First-principles data

Within r2SCAN, orthorhombic BiRh2O6 (No. 58) is found to have a ρ of 8.16 g/cm^3, a signed distance to the hull of all other phases (positive above) of 86 meV per atom, a cohesive energy of 4.29 eV atom⁻¹ and a total DOS at the Fermi energy of 0.38 per eV per atom.

Within r2SCAN, ilmenite-type sodium niobium oxide is found to have a formation energy from the elements of -2.74 eV atom⁻¹. When NaNbO3 (rhombic, Pbcm) is measured, the formation enthalpy is -1325 kJ/mol (298 K).

cubic sodium hexafluoroantimonate(V) (No. 225) was studied in AFQMC on the volume (with the RPA's size correction), where its equilibrium volume V_0 from auxiliary-field QMC equals 17.71 Å^3/atom, its AFQMC volume correction equals -1.4 % and its auxiliary-field QMC bulk modulus B equals 28 GPa. In experiments on it, the volume is 17.13 Å³/atom (diffraction).

Within r²SCAN+U, monoclinic Mg2VO3 (No. 12) is found to have an incompressibility of 173 GPa.

rhombohedral NaVSe2 (No. 166) (double counting: following, bands: r2scan, kelvin: 600) was studied in r²SCAN+DMFT at 600 K, paramagnetic, where its DMFT long-time local moment along one axis in the paramagnetic state, maximum over sites equals 2.06 Bohr magnetons and its maximum instantaneous local moment along a single axis (DMFT) equals 2.34 Bohr magnetons.

Fe3CuAl2 (Amm2) was studied in PBEsol, where its maximum local moment m_max equals 1.98 Bohr magnetons, its spontaneous magnetization equals 0.90 T, its absolute value of the spin polarization at E_F equals 1 % and its energetic preference for ferromagnetism over the lowest-lying alternative ordering equals 22 meV per magnetic atom.

Within r²SCAN+U, orthorhombic potassium monoferrite (No. 33) is found to have an incompressibility of 38 GPa.

Within r2SCAN, cubic CsLiSi2 (No. 227) is found to have a magnetization M of 0.00 μB/atom.

orthorhombic Hf2N2S (No. 71) was studied in QSGW, where its QSGW direct band gap equals 3.99 eV.

Within r²SCAN+U, orthorhombic AgNiFeSnO5 (No. 29) is found to have a magnetization M of 0.00 μB/atom.

Within r2SCAN, orthorhombic Ca2La4Ni3N6 (No. 71) is found to have a signed distance to the hull of all other phases (positive above) of 43 meV per atom.

Within r²SCAN+rVV10, orthorhombic TiTaBi2 (No. 64) is found to have a formation energy from the elements of -0.10 eV atom⁻¹.